Calculated properties

According to DFT-PBEsol, La3Au3SbAs2H3 (space group R3) has a theoretical E_g (direct) of 0.391 eV.

At the DFT-PBEsol level, SrCaHgF6 (space group Imm2) (remark: without LO-TO splitting) shows a highest-frequency Γ mode without LO–TO splitting of 354 cm⁻¹.

At the HISS level, ordered Mo2Si0.5Ge0.5 (space group I422) shows a DOS near E_F (about ±0.4 eV) of 0.565 states/eV per atom and a maximum zone-centre phonon frequency ω_max of the modelled cell of 445.2 cm⁻¹.

According to DFT-r2SCAN, InGa2P2As (space group Imm2) has a minimum optical phonon frequency ω_min at the Γ point (imaginary modes negative) of 70.94 cm⁻¹, a direction-averaged lattice contribution to the thermal conductivity at 300 K of 27.58 W/(m K) and a mean κ_lat of the monoisotopic crystal at T = 300 K of 27.99 W/(m K).

At the DFT-HSE06 level, NaRbSe (space group P4/nmm) shows a theoretical E_g of 2.08 eV.

At the SevenNet-l3i5 (machine-learned potential) level, TaCoGe (space group P4/nmm) ([001] axis strained uniaxially by +0.75%) shows a minimum optical phonon frequency ω_min at the Γ point (imaginary modes negative) of 73.76 cm⁻¹.

According to PET-MAD-S 1.6 (machine-learned potential), ordered Al0.8In0.2P0.8Sb0.2 (space group I-4) has a volume per atom of 23.1 Å^3/atom.

According to optB86b-vdW, TaNb3CN3 (space group P3m1) has a DOS near E_F (about ±0.2 eV) of 0.345 states/eV per atom.

According to DFT-PBEsol, LuAlNb2O8 (space group Cm) (remark: without LO-TO splitting) has a highest-frequency Γ mode without LO–TO splitting of 899 cm⁻¹.

At the DFT (LDA) level, L10 MnRh shows a heat of formation of 0.10 eV per atom.

At the DFT (LDA) level, ZrVBr6 (space group P-31m) shows a max. atomic spin moment m_s of 2.240 Bohr magnetons.

According to DFT-r2SCAN, ordered Hg0.6Zn0.4Se (space group R3m) has a volume per atom of 26.7 Å^3/atom.

At the v2-sregTM level, FeIn2 (space group Fmmm) (same cell size and shape as FeSn2) shows a theoretical E_g of 0.00 eV.

In the lab, Ga0.25Al0.75N (alloy, wurtzite, P63mc) shows a band gap of 5.25 eV (film, 300 K, deep-UV photoluminescence). According to evGW0@PBEsol, ordered Ga0.25Al0.75N (space group P-4m2) ((100) plane strained biaxially by +2%) has a theoretical E_g of 4.51 eV.

At the r2SCAN+D3(BJ) level, Hf2GeN4 (space group I-42d) shows an electron effective mass of 0.53 m0.

According to rVV10, ZrMo3S5Te3 (space group P3m1) has a minimum optical phonon frequency ω_min at the Γ point (imaginary modes negative) of 15.19 cm⁻¹.

At the DFT-PBEsol level, BaTa2Se6 (space group P-31m) shows a single-crystal elastic constant C11 of 70.48 GPa, a single-crystal elastic constant C12 of 53.77 GPa, a single-crystal elastic constant C13 of 21.30 GPa, a single-crystal elastic constant C33 of 34.28 GPa and a single-crystal elastic constant C44 of 7.78 GPa.

According to MS2, CaIr2As2 (space group I4/mmm) (remark: doubtful: it includes the strain energy of another functional's geometry) has a heat of formation of -0.52 eV per atom.

At the r2SCAN+D3(BJ) level, K4H2ClBr (space group P2/m) (pressure: 4 GPa) shows a minimum optical phonon frequency ω_min at the Γ point (imaginary modes negative) of 49.51 cm⁻¹, a mean high-frequency relative permittivity of 2.638 and a n_∞ (orientational average) of 1.624.

At the DFT-r2SCAN level, RbKNb2O6 (space group I4mm) (remark: doubtful: the cell and its end members may not have kept one structure) shows a ΔH_mix relative to KNbO3 (P4mm) and RbNbO3 (P4mm) of 9.008 meV atom⁻¹.

According to DFT-PBEsol, LuBiO4 (space group C2/c) (remark: doubtful) has a static ε_r of 24.5.

At the DFT-PBEsol level, Ti4SiC2Sb (space group P-6m2) shows a DOS near E_F (about ±0.2 eV) of 0.489 states/eV per atom.

According to DFT-PBEsol, TlNbO3 (space group R3m) has a maximum zone-centre phonon frequency ω_max of the modelled cell of 842.2 cm⁻¹.

According to DFT-PBEsol, MgZrIrIn (space group F-43m) (+1.5% biaxial strain in the (001) plane) (remark: without LO-TO splitting) has a highest-frequency Γ mode without LO–TO splitting of 293 cm⁻¹.

At the DFT-PBEsol level, CuGaGe (space group P4/nmm) shows a heat of formation of -0.02 eV per atom.

According to DFT-PBEsol, Cs2AgPBr6 (space group Fm-3m) (remark: doubtful: the gap is so narrow that the bands may be inverted) has an electron effective mass of 0.23 m0.

At the DFT-PBEsol level, TaZn2Al (space group P4/mmm) shows a volume per atom of 14.7 Å^3/atom.

At the rVV10 level, ordered Hf0.5Zr0.5STe (space group P-3m1) shows a volume per atom of 26.8 Å^3/atom.

In the lab, Sb2S3 (Pnma) shows a smallest direct gap of 1.72 eV (single crystal, optical absorption). According to r2SCAN+D3(BJ), Sb2S3 (space group P-3m1) has a theoretical E_g (direct) of 0.619 eV.

In experiments on unstrained CdGeP2 (I-42d), the band gap is 1.7 eV (single crystal, absorption edge and electroreflectance). According to DFT-r2SCAN, chalcopyrite CdGeP2 (space group I-42d) (-1% biaxial strain in the (110) plane) has a theoretical E_g (direct) of 1.325 eV.

As measured, unstrained Cu2CdSnS4 (I-42m) has a band gap of 1.37 eV. According to DFT-PBEsol, stannite-type Cu2CdSnS4 ([001] axis strained uniaxially by +2.4%) has a theoretical E_g of 0.00 eV.

According to DFT-r2SCAN, Ag2In3 (space group P-3m1) (remark: without LO-TO splitting) has a highest-frequency Γ mode without LO–TO splitting of 132 cm⁻¹.